Calculated properties

Crystal; Symmetry; experiment; Method; Result
TiRe; Pm-3m, No. 221; volume 14.95 Å³/atom (diffraction); DFT (r2SCAN); volume 14.9 Å³ per atom
TbHg(100) deposited on Er2O2Se(01-11); -; -; r²SCAN+rVV10; "shortest distance across 2.18 Å; interface dipole 0.554 eV"
Ga on top of BAs(110); -; -; DFT (r2SCAN); interface energy 0.956 J/m²
GaP(110) on top of LuNiSb(110); -; -; r²SCAN+rVV10 with HSE06 band edges; "valence offset (film less substrate) -0.999 eV; conduction offset (film less substrate) 0.870 eV"